Simulation summary

Within r2SCAN+D4, LiCd2GaS4 (I-42m) (on the lattice of LiZn2GaS4) is found to have a wavenumber of the lowest-lying optical phonon at the Brillouin zone centre (negative if imaginary) of 53.60 cm⁻¹, an orientationally averaged electronic relative permittivity εr,∞ of 5.132, a long-wavelength refractive index n∞ averaged over polarisation directions of 2.265 and an optical anisotropy Δn (ne − no) of 0.034.

ZrRh2Ag (P4/mmm) was studied in TM, where its formation energy per atom equals -0.50 eV atom⁻¹.

Within HSE06, ScCdPd4 (F-43m) is found to have an atomic volume of 17.1 A^3/atom.

Within HSE06, LiFeO3 (R-3) is found to have an atomic volume of 9.3 A^3/atom.

Na4Hg4Te3Se (Cm) was studied in PBEsol, where its atomic volume equals 30.5 A^3/atom.

Li4CaP2 (R-3m) was studied in optB88-vdW, where its formation energy per atom equals -0.95 eV atom⁻¹.

Within PBEsol, GaAl3AsP2Sb (Cm) is found to have an effective mass of electrons of 0.18 mₑ.

Within r2SCAN, Ag2ZnGeS2Se2 (Fmm2) (remark: without LO-TO splitting) is found to have an ω_max(Γ) of 347 cm⁻¹.

Within PBEsol, Mg2Zn4Sb3As (Cm) is found to have an average distance d_avg from As to the 7 nearest atoms of 2.690 Å and an average distance d_avg from Sb to the 7 nearest atoms of 2.828 Å.

When Ti3AlC (Pm-3m) is measured, a = 4.156 Å (powder). Ti3AlC (Pm-3m) was studied in r2SCAN, where its density equals 4.180 g/cm³, its ⟨dNN⟩ equals 2.258 Å, its a equals 4.171 Å and its average distance d_avg from Ti to the 2 nearest atoms equals 2.085 Å.

NaLaGeO4 (P4/nmm) was studied in PBEsol, where its wavenumber of the lowest-lying optical phonon at the Brillouin zone centre (negative if imaginary) equals 66.42 cm⁻¹.

Within PET-OMat-S (machine-learned potential), ZrPtCoAl (F-43m) (remark: not the ground state) is found to have a Hill-averaged shear modulus GH of 42.07 GPa, an E_Hill of 115.7 GPa, a C11 of 188.7 GPa, a C12 of 137.0 GPa, a C44 of 58.31 GPa and an isotropic Poisson ratio (VRH) of 0.375.

Within HSE06, ZrCuPdAl (F-43m) is found to have a computed band gap Eg of 0.00 eV.

Within PET-OMat-S (machine-learned potential), Cs2HgSnS4 (C2) is found to have a Hill-averaged shear modulus GH of 6.36 GPa, an E_Hill of 17.14 GPa, an isotropic Poisson ratio (VRH) of 0.347, a speed of sound (longitudinal, polycrystalline) of 2.505 km/s, a polycrystalline transverse sound velocity of 1.212 km/s and a Debye temperature ΘD from the average sound velocity of 124.9 K.

YGa3N4 (Pmm2) (on the lattice of InGa3N4) was studied in TASK, where its computed band gap Eg equals 2.63 eV.

SrLiBi (P63/mmc) was studied in PBEsol, where its bulk modulus equals 32 GPa.

ErCoZn (Imma) was studied in PBEsol, where its formation energy per atom equals -0.24 eV atom⁻¹.

Within MACE-MPA-0 (machine-learned potential), FeGa2S4 (P-42m) (remark: not the ground state; without LO-TO splitting) is found to have an ω_max(Γ) of 313 cm⁻¹.

Within PBEsol, Hf2CN4 (P-3m1) (-2% uniaxial strain along [0001]) is found to have a computed band gap Eg of 2.54 eV.

PbMg4TeS2Se2 (Cm) was studied in PBEsol, where its computed band gap Eg equals 1.39 eV.

GeSiN2O (Cm) (+1.5% biaxial strain in the (001) plane, other dimensions held) was studied in HSE06, where its computed minimum direct band gap equals 5.215 eV.

Ag5Cu (P4/mmm) was studied in PET-OMat-S (machine-learned potential), where its bulk modulus equals 92 GPa.

Within r2SCAN, AuCrO2 (R-3m) (remark: not the ground state) is found to have an atomic volume of 12.0 A^3/atom.

BaCa (P4/mmm) was studied in PBEsol, where its near-Fermi-level density of states (DOS, window half-width ≈ 0.2 eV) equals 1.701 states/eV per atom, its Fermi-surface average of vF equals 2.493 10⁵ m/s, its isotropically averaged Drude plasma energy equals 2.591 eV and its (ρλ)_avg over directions equals 19.86 10⁻¹⁶ Ω m².